Formula, Space group, Case, Theory, Result, measured
In5N2As2Sb, R3m, -, DFT (PBEsol), stiffness matrix element C44 19.42 GPa; Poisson's ratio from the Hill-averaged bulk and shear moduli 0.327; polycrystalline longitudinal sound velocity 3.981 km/s; polycrystalline shear wave velocity 2.019 km/s; Debye temperature Θ_D from the average sound velocity 235.0 K, -
Sr3Fe2O5, Immm, pressurized to 6 GPa, r2SCAN+rVV10, net magnetization 0.71 Bohr magnetons per atom, -
B1 indium arsenide, -, under biaxial strain of +2% in the (001) plane, r2SCAN+SOC, mean atomic volume 23.7 A^3/atom, unstrained InAs (F-43m): volume = 27.79 Å³/atom (diffraction)
WFe2Ni, P4/mmm, pressurized to 2.5 GPa, DFT (PBEsol), mean atomic volume 11.3 A^3/atom, -